{"compound": "SnGe₂", "space_group": "#156", "method": "r2SCAN", "density of states within about 0.4 eV of the Fermi level [states/eV per atom]": 0.056}
{"compound": "Cd3ZnTe3Se", "space_group": "R3m", "method": "SevenNet-0 (machine-learned potential)", "volume [Å³ per atom]": 32.9}
{"compound": "Zn₄Sn₂SiGeO₁₂", "space_group": "#146", "method": "rigid-ion Morse (force field)", "bulk modulus [GPa]": 214}
{"compound": "tetragonal SrTiO3", "space_group": "I4/mcm", "system": "(100) surface, 5.6 Å film", "method": "r2SCAN", "ionization energy [eV]": 5.71, "expt.": "SrTiO3 (cubic perovskite, Pm-3m): ionisation energy = 7.5 eV ((001) face, photoelectron spectroscopy)"}
{"compound": "LiCuO", "space_group": "#67", "system": "neutral Li_Cu, 24-atom cell, from the pure elements", "method": "r2SCAN+D3(BJ)", "remark": "doubtful: it includes the strain energy of another functional's geometry", "formation energy [eV]": -1.73}
{"compound": "Ti₂CN (110) surface", "space_group": "#123", "system": "8.6 Å film", "method": "optB88-vdW", "density of states within about 0.2 eV of the Fermi level [states/eV per atom]": 0.274}
{"compound": "MgZnO2", "space_group": "P-6m2", "system": "(11-20) surface, 5.3 Å film", "method": "LDA", "surface energy [J/m²]": 1.53}
{"compound": "Ge₅SiP₆", "space_group": "#8", "method": "PBE+D3(BJ)", "remark": "doubtful: the gap is so narrow that the bands may be inverted", "hole mass (harmonic mean over directions) [m_e]": 0.253}
{"compound": "WFe₂Al (110) surface", "space_group": "#225", "system": "8.3 Å film", "method": "PBE", "remark": "not the ground state", "surface energy [J/m²]": 2.42}
{"compound": "AlGaO₃", "space_group": "#161", "system": "neutral V_Al, 40-atom cell, from the pure elements", "method": "LDA", "remark": "doubtful: it includes the strain energy of another functional's geometry", "formation energy [eV]": 12.49}
{"compound": "HZO (010) surface", "space_group": "#65", "system": "10.4 Å film", "method": "MACE-MPA-0 (machine-learned potential)", "surface energy [J/m²]": 0.92}
{"compound": "face-centered cubic iridium (001) surface", "system": "5.8 Å film", "method": "PBEsol", "surface energy [J/m²]": 3.31}
{"compound": "Sn₂GeSi₂₁", "space_group": "#35", "method": "PBE", "energy of mixing from GeSi7 and SnSi7 in the Cmm2 structure [meV/atom]": 2.762}
{"compound": "LiZn", "system": "(111) film, about 14 Å thick, with Mg for the outermost Li", "method": "r2SCAN", "remark": "doubtful", "density of states within about 0.2 eV of the Fermi level [states/eV per atom]": 0.327}
{"compound": "PdAu₂In₃", "space_group": "#65", "system": "Pt_Pd, 1 in 6", "method": "PBEsol", "substitution energy [eV]": 0.32}
{"compound": "Ni₂Cu (112̄0) surface", "space_group": "#164", "system": "5.0 Å film", "method": "PBE", "spin polarisation near the Fermi level [%]": -75.92, "largest spin moment on one atom [μB]": 0.648}
{"compound": "AlCu (112̄0) surface", "space_group": "#166", "system": "8.2 Å film", "method": "EAM (force field)", "surface energy [J/m²]": 1.43}
{"compound": "orthorhombic cesium lead tribromide (010) surface", "space_group": "#62", "system": "4.5 Å film", "method": "PBEsol", "electron affinity [eV]": 2.54}
{"compound": "Y₂Sc₃InN₆", "space_group": "#12", "system": "neutral In_Y, 24-atom cell, from the pure elements", "method": "r2SCAN", "formation energy [eV]": 4.11}
{"compound": "wurtzite zinc(II) oxide", "space_group": "#186", "system": "neutral V_O, 36-atom cell, Zn-rich", "method": "PBE", "formation energy [eV]": 0.86}
{"compound": "SiGe (010) surface", "space_group": "#40", "system": "16.6 Å film, hydrogen-capped", "method": "PBE0@PBE", "electron affinity [eV]": 3.23}
{"compound": "TiO2", "space_group": "P3121", "system": "(10-11) surface, 3.9 Å film", "method": "PBEsol", "ionization energy [eV]": 7.47, "expt.": "TiO2 (anatase, I41/amd): ionisation energy = 7.3 eV (valence band maximum relative to vacuum)"}
{"compound": "2H beta-gallium(II) selenide", "system": "under -0.8% of biaxial strain in the (0001) plane", "method": "r2SCAN+D3(BJ)", "computed widest gap near the Fermi level [eV]": 1.581, "computed gap between filled and empty levels [eV]": 1.581, "expt.": "unstrained GaSe (P63/mmc): band gap = 1.94 eV (photoconductivity onset)"}
{"compound": "fergusonite lanthanum niobate (010) surface", "space_group": "#15", "system": "17.1 Å film", "method": "PBEsol", "mean distance to the nearest neighbour [Å]": 1.957, "distance between the film's outermost nuclei [Å]": 16.18, "shortest distance between two atoms [Å]": 1.825}